## Tl2Nb3Br9 (space group C2/m), at 600 K
r2SCAN+rVV10 results
frequency below which heat is carried (50%): 16 cm-1
frequency below which heat is carried (90%): 41 cm-1

## Bi₂MgO₄ (space group C2/m), electrons as charge carriers
r2SCAN+SOC results
highest power factor over relaxation time (300 K): 3.9 ×10¹⁰ W/(m K² s)
highest power factor over relaxation time (600 K): 12 ×10¹⁰ W/(m K² s)
highest power factor over relaxation time (900 K): 26 ×10¹⁰ W/(m K² s)

## CuIn5Se4S4 (space group P-42m), electrons
HSE06+SOC results
Seebeck coefficient at 900 K (doping 1e+18 per cm³): -415 μV/K
Seebeck coefficient at 900 K (doping 1e+19 per cm³): -226 μV/K
Seebeck coefficient at 900 K (doping 1e+20 per cm³): -83 μV/K

## CdGa4Sb4S (space group R3m)
r2SCAN and r2SCAN+rVV10 results
static dielectric constant: 14.8

## Hf2InC MAX phase (space group P63/mmc), electrons
r2SCAN+SOC results
remark: The undoped crystal's own electrons and holes change the coefficient by 10 μV/K or more up to 10²¹ per cm³ at 300 K, up to 10²¹ at 600 K and up to 10²¹ at 900 K, and the second set's often at heavier doping and lower temperature too. Those values, of which some even have their sign reversed, hang on the overlap, and on giving electrons and holes the same relaxation time. r2SCAN can close a real gap
Seebeck coefficient at 300 K (doping 1e+18 per cm³): 1 μV/K
Seebeck coefficient at 300 K (doping 1e+19 per cm³): 1 μV/K
Seebeck coefficient at 300 K (doping 1e+20 per cm³): 1 μV/K
Seebeck coefficient at 300 K (doping 1e+21 per cm³): 2 μV/K

## antifluorite Mg2Ge (space group Fm-3m)
DFT (r2SCAN) results
remark: without LO-TO splitting
highest zone-center phonon frequency: 262 cm⁻¹

## La₂AgGaS₅ (space group Cmc2₁)
DFT (r2SCAN) results
largest shear thickness coupling k2: 2.0 %
largest clamped film e31f: 0.46 C/m²
largest harvesting figure: 1.3 GPa

## Wadsley–Roth Nb₉VO₂₅
DFT (r2SCAN) results
calculated band gap: 2.54 eV

## lithium phosphate monobasic (space group Pna2₁), p-type conduction
r2SCAN+SOC results
remark: The holes are so heavy that they may hop rather than move in bands, which the calculation assumes
highest power factor over relaxation time (300 K): 18 ×10¹⁰ W/(m K² s)
highest power factor over relaxation time (600 K): 24 ×10¹⁰ W/(m K² s)
highest power factor over relaxation time (900 K): 24 ×10¹⁰ W/(m K² s)

## chromium mononitride (space group P6₃/mmc)
r2SCAN and PBEsol+U results
highest polar longitudinal frequency: 653 cm-1

## BaY2Te4 (space group Pnma), at 300 K
r2SCAN+rVV10 results
median speed (heat carriers along the worst direction): 1.2 km/s
median lifetime (heat carriers along the worst direction): 14 ps

## La2ScGaO6 (space group P21/c)
DFT (r2SCAN) results
highest phonon frequency: 690 cm-1
mean phonon frequency: 314 cm-1
Debye temperature of the mean phonon frequency: 603 K
widest phonon gap: 60 cm-1
zero point energy: 58.4 meV/atom
isochoric specific heat at 298 K: 0.413 J/(g K)

## Ca3GaN3 (space group P63/m), electrons
HSE06+SOC results
Seebeck coefficient at 600 K (doping 1e+18 per cm³): -417 μV/K
Seebeck coefficient at 600 K (doping 1e+19 per cm³): -226 μV/K
Seebeck coefficient at 600 K (doping 1e+20 per cm³): -78 μV/K

## barium magnesium fluoride (space group Cmc2₁)
hybrid DFT (HSE06) results
electronic permittivity: 2.17
refractive index: 1.47
birefringence: 0.028
reflectance below the gap: 0.037
electronic polarisability: 5.82 Å³ per formula unit
lab value: refractive index = 1.4436 (single crystal, at 1064.2 nm, least principal value, 298 K)

## cobalt difluoride (space group P4₂/mnm), 600 K
r2SCAN+U results
cubic forces at classical thermal displacements percent of harmonic: 30
four phonon percent of heat carrying phonons scattering: 21
tunnelling percent of conductivity: 10

## SnTe₂Se₆ (space group C2/m)
r2SCAN+rVV10 and r2SCAN results
strongest infrared line: 75 cm-1
strongest infrared line's intensity: 2357 km/mol
total infrared intensity: 4979 km/mol
highest polar longitudinal frequency: 242 cm-1

## SrHf(BO₃)₂ (space group R3̄), 300 K
DFT (r2SCAN) results
frequency below which heat is carried in 100 nm grains (50%): 72 cm-1
frequency below which heat is carried in 100 nm grains (90%): 216 cm-1

## SrMnO₂I (space group Cmcm), 600 K
r2SCAN+U results
lattice thermal conductivity (a): 1.6 W/(m K)
lattice thermal conductivity (b): 0.60 W/(m K)
lattice thermal conductivity (c): 4.0 W/(m K)

## Ti4GeSi7 (space group I212121), at 300 K
DFT (r2SCAN) results
frequency below which heat is carried (50%): 83 cm-1
frequency below which heat is carried (90%): 219 cm-1

## Rb₂Hg₂PdBr₈ (space group C2/m)
r2SCAN and r2SCAN+rVV10 results
electronic permittivity: 3.95
ionic permittivity: 5.18
refractive index: 1.99
birefringence: 0.251
reflectance below the gap: 0.109
electronic polarisability: 47.9 Å³ per formula unit

## BaSrNF (space group R3m), 300 K
DFT (r2SCAN) results
lattice thermal conductivity (a): 3.5 W/(m K)
lattice thermal conductivity (b): 3.5 W/(m K)
lattice thermal conductivity (c): 1.6 W/(m K)

## Ga₂GeTe (space group I4̄2d)
r2SCAN+rVV10 and r2SCAN results
elastic constant (C11): 86.5 GPa
elastic constant (C12): 40.6 GPa
elastic constant (C13): 39.5 GPa
elastic constant (C33): 89.0 GPa
elastic constant (C44): 42.7 GPa
elastic constant (C66): 42.9 GPa

## stannite-type CCoTS, 300 K
DFT (r2SCAN) results
lattice thermal conductivity (a): 10 W/(m K)
lattice thermal conductivity (b): 10 W/(m K)
lattice thermal conductivity (c): 9.6 W/(m K)
lab value: thermal conductivity = 4.2 W/(m K) (polycrystal, 97% dense, 298 K, laser flash with Dulong-Petit heat capacity)

## Ba₃Si₂P₄ (space group C2/c)
r2SCAN+rVV10 results
mean on site force constant (Ba): 66 N/m
mean on site force constant (Si): 200 N/m
mean on site force constant (P): 119 N/m